rutile-type silicon dioxide, 4 GPa
functional: BKS (force field)
cell volume per atom: 8 Å^3/atom
expt.: SiO2 (P42/mnm) at ambient pressure: volume = 7.75 Å³/atom (diffraction)